Computed values

Task: estimate the DFT-r2SCAN result for Ta<sub>2</sub>MoAs<sub>6</sub> (No. 21).
Answer: average volume per atom 17 A^3/atom

Q: What does DFT-r2SCAN give for Ni6Pd2Sn3Sb (Pmm2) (-0.5% uniaxial strain along [001])?
A: The average volume per atom is 16 A^3/atom.

Task: estimate the r²SCAN+D3(BJ) result for CH<sub>3</sub>SiNO (No. 62).
Answer: average volume per atom 12 A^3/atom

Q: What does DFT-PBEsol give for Fe<sub>3</sub>Co<sub>2</sub>Ni (No. 164)?
A: The average volume per atom is 11 A^3/atom.

Q: What does DFT-HSE06 give for Sc<sub>3</sub>InAl<sub>2</sub>N<sub>6</sub> (No. 38) (+1.2% uniaxial deformation along [010])?
A: The average volume per atom is 11 A^3/atom.

Task: estimate the DFT-PBEsol result for Ba<sub>5</sub>Bi<sub>2</sub>OSe (No. 123).
Answer: average volume per atom 37 A^3/atom

Task: estimate the DFT (LDA) result for LiSr<sub>2</sub>AuO<sub>4</sub> (No. 123).
Answer: average volume per atom 13 A^3/atom

Measurements on C22H18N2O2S4 (P21/c) at ambient pressure find a volume of 11.51 Å³/atom (298 K, diffraction).
Q: What does DFT (LDA) give for C22H18N2O2S4 (P21/c) (at 2 GPa)?
A: The average volume per atom is 9 A^3/atom.

Q: What does PET-OMat-S (machine-learned potential) give for CoSi (No. 12)?
A: The average volume per atom is 12 A^3/atom.

Task: estimate the DFT-HSE06 result for Sn<sub>4</sub>Si<sub>9</sub>C (No. 8) (+0.8% uniaxial deformation along [001]).
Answer: average volume per atom 22 A^3/atom

Task: estimate the PET-OMat-S (machine-learned potential) result for Sn<sub>5</sub>SSe<sub>3</sub>Te (No. 160).
Answer: average volume per atom 28 A^3/atom

When SrTa2O6 (Pnma) is measured, the volume is 13.12 Å³/atom (diffraction).
Task: estimate the revTPSS result for SrTa<sub>2</sub>O<sub>6</sub> (No. 123).
Answer: average volume per atom 14 A^3/atom